Cd<sub>3</sub>MgTe<sub>5</sub>Zn (space group #160) / DFT-HSE06 / computed minimum vertical band gap 1.772 eV
C<sub>4</sub>Hf<sub>2</sub>SiTi (space group #156) / HLE17 / computed minimum vertical band gap 1.366 eV
NO<sub>3</sub>Sr<sub>2</sub>Ta (space group #63), (010) in-plane biaxial strain of -2.4% / HSE03 / computed minimum vertical band gap 1.689 eV
CsTiO6Cl (space group P312), +2.4% biaxial strain in the (0001) plane / DFT-HSE06 / computed minimum vertical band gap 2.770 eV
Pb<sub>2</sub>S<sub>2</sub>SeSn<sub>2</sub>Te (space group #6) / DFT-HSE06 / computed minimum vertical band gap 1.240 eV
CsI<sub>3</sub>K<sub>2</sub> (space group #164) / DD-RSH-CAM / computed minimum vertical band gap 6.411 eV
MgLa2HfO6 (space group R-3) / HSEsol / computed minimum vertical band gap 6.370 eV / direction-averaged hole mass m<sub>h</sub> (harmonic mean) 1.014 m_e
CsIO3 (space group R3m) / GW (G0W0@PBE) / computed minimum vertical band gap 5.034 eV; vs experiment: band gap 4.2 eV (powder)
Ba4SrTe5 (space group I4/mmm) / DD-RSH-CAM / computed minimum vertical band gap 2.757 eV
MgSe<sub>3</sub>Zn<sub>2</sub> (space group #119), (001) biaxial strain, ε<sub>∥</sub> = -3%, ε<sub>⊥</sub> = 0 / RS-DDH / computed minimum vertical band gap 3.087 eV
GaNaSe<sub>2</sub> (space group #166) / HSE03 / computed minimum vertical band gap 1.526 eV
6H-silicon carbide, (10-10) in-plane biaxial strain of -1% / LC-ωPBE / computed minimum vertical band gap 9.155 eV; vs experiment: unstrained SiC (cubic, F-43m): smallest direct gap 6.0 eV (300 K)
Si<sub>3</sub>Sn (space group #8), (001) in-plane biaxial strain of +1.5% / DFT-PBEsol / computed minimum vertical band gap 0.473 eV
Zn2SSe (space group P3m1), at 2 GPa / EV93 / computed minimum vertical band gap 2.301 eV
ScKTe2 (space group P-3m1) / evGW@r2SCAN / computed minimum vertical band gap 3.144 eV
Br<sub>2</sub>Cl<sub>4</sub>Rb<sub>2</sub>Sn (space group #139) / DFT-PBEsol / computed minimum vertical band gap 1.845 eV
Al<sub>2</sub>GaInN<sub>4</sub> (space group #166), uniaxial strain ε = -3% along [0001] / TASK / computed minimum vertical band gap 4.120 eV
BaTa2O6 (space group P-31m), +1.6% biaxial strain in the (0001) plane, other dimensions held / DFT-HSE06 / computed minimum vertical band gap 5.730 eV; vs experiment: unstrained BaTa2O6 (tetragonal, P4/mbm): band gap 3.8 eV
InGaN2 (space group R-3m) / DFT (LDA) / computed minimum vertical band gap 0.466 eV; vs experiment: In0.5Ga0.5N (alloy, wurtzite, P63mc): band gap 1.75 eV (film, 295 K, optical absorption)
Ba<sub>2</sub>KOSb (space group #123) / PBEsol0 / computed minimum vertical band gap 1.472 eV
SnSr<sub>2</sub> (space group #225), external pressure of 8 GPa / DFT-r2SCAN / computed minimum vertical band gap 0.403 eV
Sr4Sb2O (space group I4mm), +2% uniaxial strain along [001], other dimensions held / DFT-HSE06 / computed minimum vertical band gap 1.687 eV
I<sub>6</sub>Na<sub>2</sub>Te (space group #162) / r2SCAN+rVV10 / computed minimum vertical band gap 2.106 eV
CsGaTe<sub>2</sub> (space group #15), in the CsGaSe<sub>2</sub> lattice / DD-r2SCANH / computed minimum vertical band gap 2.391 eV